First-principles data

* Pb3SnS4 (R-3m), at 4 GPa: PBEsol0+SOC atomic volume 23.5 Å³/atom
* Ba2CoIn (R3m): vdW-DF-cx atomic volume 35.1 Å³/atom
* Cd5SSe3Te (Imm2): GGA-PBEsol atomic volume 28.5 Å³/atom
* Mg2CuGaTe4 (I-42m): PET-OMAD-S (machine-learned potential) atomic volume 30.0 Å³/atom
* PbSnSeTe (C2/m): vdW-DF2 atomic volume 35.0 Å³/atom
* Sc2ZrN3 (P-3m1): r²SCAN+SOC atomic volume 11.6 Å³/atom
* GeSb2Te4 (R3m), +3% uniaxial strain along [11-20]: r²SCAN+rVV10 atomic volume 31.9 Å³/atom
* Na2LaBiTe4 (P2/m): r²SCAN atomic volume 34.0 Å³/atom
* NbSi4C5 (P3m1): MACE-MPA-0 (machine-learned potential) atomic volume 11.4 Å³/atom
* LaCu4Pd (F-43m): TM atomic volume 15.0 Å³/atom
* Ga6P5As (Pmm2): LDA atomic volume 20.0 Å³/atom
* Zr2AgGa (P4/mmm): HISS atomic volume 19.2 Å³/atom
* zinc-blende CdS (F-43m), +1% uniaxial strain along [001]: PET-OMat-S (machine-learned potential) atomic volume 26.2 Å³/atom; vs experiment: unstrained CdS (F-43m): volume = 24.81 Å³/atom (diffraction)
* ZrInSi2 (P4/mmm): r²SCAN-L atomic volume 18.5 Å³/atom
* alpha-PtO2 (P-3m1): vdW-DF3-opt1 atomic volume 11.5 Å³/atom
* BaSr2S3 (Immm): HSE06 atomic volume 29.3 Å³/atom